DFT results

Calculations on L10 iron platinum (space group P4/mmm) (under an applied pressure of 3 GPa) with HSE06 hybrid DFT yield a lowest optical phonon frequency at Γ (imaginary shown as negative) of 168.9 cm⁻¹.
With rev-vdW-DF2, we obtain for Cd5HgSe4Te2 (space group P3m1) (uniaxially strained by +4.5% along [11-20]) an elastic strain energy of 5.801 meV per atom and a uniaxial stress (tension positive) of 1.307 GPa.
Calculations on Ga4PBi3 (space group R3m) with HSE06 hybrid DFT yield a computed band gap of 0.00 eV.
With RPA@r2SCAN, we obtain for ScGe2SbSe4S (space group Cm) (remark: doubtful: the cell and its end members may not have kept one structure) an excess enthalpy over a mechanical mixture of Cm ScGe2SbSe5 and Cm ScGe2SbS5 of 2.349 meV per atom.
Calculations on La4Ni3PtBi4 (space group P-43m) with HISS+SOC (remark: doubtful: the gap is so narrow that the bands may be crossed or inverted) yield a computed band gap of 0.08 eV.
With LAK, we obtain for SrCaAu2Ga2 (space group P-3m1) (uniaxially strained by -0.75% along [1-100]) a density of states within about 0.2 eV of the Fermi energy of 0.484 states/eV per atom.
Calculations on dicalcium cuprate (Ca2CuO3) (space group Immm) with r2SCAN meta-GGA yield a density of states within about 0.2 eV of the Fermi energy of 0.115 states/eV per atom, a Voigt–Reuss–Hill shear modulus of 71.26 GPa, an E_Hill of 179.7 GPa, a ν (Hill average) of 0.261, a polycrystalline P-wave velocity of 7.199 km/s and a shear sound speed (polycrystalline) of 4.096 km/s.
Calculations on NaAg3ZrSe4 (space group P-43m) ((111)-plane biaxial strain: -2%) with DFT (PBEsol) yield a static dielectric constant ε_0 of 7.5.
Calculations on CdZnAlIn3O8 (space group R3m) with Hartree-Fock (remark: doubtful: the cell is unstable against strain in DFT) yield a bulk modulus B_0 of 171 GPa.
With DFT (PBEsol), we obtain for MgAlPSe (space group R3m) a bulk modulus B_0 of 65 GPa.
Calculations on Cs2SeI4 (space group I4/mmm) with DFT (PBEsol) yield an atomic volume of 49.4 Å³ per atom.
Experimentally, unstrained BaSbO3 (breathing-distorted cubic perovskite, Fm-3m) has a smallest direct gap of 2.54 eV (powder, 300 K, diffuse reflectance spectroscopy). Calculations on BaSbO3 (space group R-3) (-2.25% biaxial strain in the (11-20) plane, other dimensions held) with GW (G₀W₀@r2SCAN) yield a computed band gap of 1.71 eV.
With DFT (PBEsol), we obtain for Cs2LiSb (space group F-43m) an atomic volume of 36.4 Å³ per atom.
With Stillinger-Weber (force field), we obtain for CdHg5Se3Te3 (space group P3m1) (remark: without LO-TO splitting) a highest phonon wavenumber at q = 0 (without LO–TO splitting) of 207 cm⁻¹.
Calculations on D019 MoIr3 ((11-20)-plane biaxial strain: +1.2%) with DFT (PBEsol) yield a density of states within about 0.2 eV of the Fermi energy of 0.599 states/eV per atom, an elastic strain energy of 9.542 meV per atom and an average in-plane stress (σ_xx + σ_yy)/2 (tensile > 0) of 8.845 GPa.
With TM, we obtain for CdO (space group Fm-3m) (-1.6% biaxial strain in the (001) plane) a density of states within about 0.2 eV of the Fermi energy of 0.151 states/eV per atom, an average v_F of 2.255 10⁵ m/s, an elastic strain energy of 5.763 meV per atom and an average in-plane stress (σ_xx + σ_yy)/2 (tensile > 0) of -4.396 GPa.
With SevenNet-0 (machine-learned potential), we obtain for Ca2ScIO6 (space group R3) a lowest optical phonon frequency at Γ (imaginary shown as negative) of 137.6 cm⁻¹.
With DFT (PBEsol), we obtain for Cu3VSSe3 (space group R3m) an enthalpy of formation of -0.51 eV/atom.
With DFT-LDA, we obtain for CsRbLi2S2 (space group P4mm) an average electron effective mass of 0.60 m_e.
Calculations on Co2Sn3Pb (space group Fmm2) (under an applied pressure of 8 GPa) with HSE06 hybrid DFT yield a lowest optical phonon frequency at Γ (imaginary shown as negative) of 104.4 cm⁻¹.
Calculations on Ru2PdSi2 (space group P4/mbm) with HSE06 hybrid DFT yield a density of states within about 0.2 eV of the Fermi energy of 0.390 states/eV per atom.
In experiments on IrGe (phase not stated), the band gap is 0 eV (a metal, no gap). Calculations on IrGe (space group P4/nmm) with BLYP yield a computed band gap of 0.00 eV.
Calculations on Rb2PdS2 (space group Immm) (-0.5% uniaxial strain along [100]) with PBEsol+DMFT yield a largest long-lived d-shell local moment in the paramagnetic state of 0.024 μ_B and a max. instantaneous d moment of 0.789 μ_B.
Calculations on MnPd3 (space group Pm-3m) (on the lattice of MnNi3) with PBEsol+DMFT yield a largest long-lived d-shell local moment in the paramagnetic state of 3.497 μ_B and a max. instantaneous d moment of 3.666 μ_B.